First-principles data

[DFT (PBEsol)] Ti3Co2Al2 in C2/m, no. 12, biaxial ε_∥ = +1.5%, (001) plane: density of states within about 0.2 eV of the Fermi level = 0.915 states/eV per atom, energy relative to the unstrained cell = 3.991 meV/atom, mean in-plane stress, positive in tension = 2.852 GPa
[r2SCAN meta-GGA] CdSn2O3 in C2/m, +2.4% uniaxial strain along [010]: lattice constant a = 9.882 Å, lattice constant b = 5.620 Å, lattice constant c = 8.454 Å, density = 6.132 g/cm³, mean distance to the nearest neighbour = 2.169 Å, shortest distance from Sn to its first shell of neighbours = 2.130 Å
[PBEsol+SOC] KLaSn2O6 in P4/mmm, no. 123: volume = 13 Å³ per atom
[DFT (PBEsol)] YSb2 in P6/mmm: volume = 26 Å³ per atom
[r2SCAN meta-GGA] PtCoOSe in R3m, no. 160: mean Fermi velocity = 4.279 10⁵ m/s
[PET-OMat-S (machine-learned potential)] TiWO5 in Pmc2_1, no. 26: lowest optical phonon at the zone centre (negative if imaginary) = 31.74 cm⁻¹
[rSCAN] rock-salt NbC in Fm-3m: volume = 11 Å³ per atom; vs experiment: volume 11.16 Å³/atom (diffraction)
[r2SCAN meta-GGA] CsSnF3 in Pm-3m, no. 221: formation energy = -2.6 eV per atom
[DFT (PBEsol)] Ti3CN2 in C2/m, no. 12: formation energy = -1.6 eV per atom
[r2SCAN meta-GGA] KCu4Se3 in P4/mmm, no. 123: density of states within about 0.2 eV of the Fermi level = 0.414 states/eV per atom
[r2SCAN+rVV10] Ge4SSe2Te in Pm, no. 6: hole mass (harmonic mean over directions) = 0.883 m_e
[DFT (PBE)] BiNbO4 in Cmmm, no. 65 (remark: without LO-TO splitting): highest zone-center phonon = 717 cm⁻¹; vs experiment: BiNbO4 (Pnna): highest zone-centre phonon 894 cm⁻¹ (powder, Raman scattering at room temperature)
[GW (G0W0 from PBE)] 2H-SnS2 in P-3m1, no. 164, pressure: 4.5 GPa: calculated smallest direct gap = 2.344 eV; vs experiment: SnS2 (CdI2 type, P-3m1) at ambient pressure: smallest direct gap 2.88 eV (single crystal, forbidden direct transitions, optical absorption)
[DFT (PBE)] GeBiSbTe4, sheet, +2% uniaxial strain in its plane, at right angles to a shortest lattice vector: electron effective mass = 0.12 electron masses
[DFT (PBE)] L11 PtPd: density of states within about 0.2 eV of the Fermi level = 1.954 states/eV per atom, mean Fermi velocity = 3.267 10⁵ m/s
[DFT (PBEsol)] rhombohedral BiFeO3 (remark: doubtful): electron effective mass = 3.49 electron masses
[GLLB-SC] LiNbO2 in P6_3/mmc, no. 194: calculated band gap = 2.4 eV
[r2SCAN meta-GGA] hexagonal La2O3 in P-3m1, no. 164: volume = 16 Å³ per atom; vs experiment: La2O3 (Ia-3): volume 18.62 Å³/atom (diffraction)
[DFT (PBEsol)] Si2CGe in R3m: density of states within about 0.2 eV of the Fermi level = 0.240 states/eV per atom, mean Fermi velocity = 8.282 10⁵ m/s
[DFT (PBEsol)] Hf2TiVN4 in P4mm, no. 99: density of states within about 0.2 eV of the Fermi level = 0.494 states/eV per atom
[DFT (PBE)] K2AgF4 in Cmmm: formation energy = -2.0 eV per atom
[vdW-DF] MgI2 in R-3m, no. 166, biaxial ε_∥ = -0.8%, (0001) plane: volume = 36 Å³ per atom; vs experiment: unstrained MgI2 (P-3m1): volume 34.18 Å³/atom (150 K, diffraction)
[DFT (PBEsol)] ordered Hf0.5Ti0.5Si2 in Amm2, no. 38: density of states within about 0.2 eV of the Fermi level = 0.231 states/eV per atom
[PW91] HfSiO4 in Cmmm, no. 65, pressure: 6 GPa: volume = 10 Å³ per atom; vs experiment: HfSiO4 (I41/amd) at ambient pressure: volume 10.73 Å³/atom (diffraction)